Computed values

r2SCAN run on C15 ThRu2, biaxially strained by +2% in the (001) plane finished: crystallographic density Dx = 12.92 g/cm³, nearest-neighbor distance averaged over all atoms = 2.814 Å, shortest Th nearest-neighbour distance = 3.085 Å, longest Th–neighbour distance in the first coordination sphere = 3.312 Å, relative change in the (001) interplanar spacing = -3.575 %
PBE run on C1 Mg1 O3 (#62) finished: crystallographic density Dx = 2.820 g/cm³, nearest-neighbor distance averaged over all atoms = 1.457 Å, a-axis lattice constant = 5.928 Å, lattice parameter b = 7.644 Å, unit cell dimension c = 4.383 Å, ⟨dNN⟩ (Mg site, 6-fold coordination) = 2.130 Å; vs experiment: C1 Mg1 O3 (R-3c): density 2960 kg/m³ (298 K)
r²SCAN+D3(BJ) run on Se1 Te1 W1 (#186) finished: crystallographic density Dx = 9.467 g/cm³, nearest-neighbor distance averaged over all atoms = 2.601 Å, a-axis lattice constant = 3.414 Å, unit cell dimension c = 13.57 Å, ⟨dNN⟩ (W site, 6-fold coordination) = 2.628 Å
PBE run on Cr2AlB2 MAB phase finished: crystallographic density Dx = 5.354 g/cm³, nearest-neighbor distance averaged over all atoms = 2.024 Å, a-axis lattice constant = 2.922 Å, lattice parameter b = 11.05 Å, unit cell dimension c = 2.932 Å, ⟨dNN⟩ (Cr site, 6-fold coordination) = 2.171 Å; vs experiment: a = 2.939, b = 11.06, c = 2.971 Å (powder X-ray diffraction, on the paper's own axes)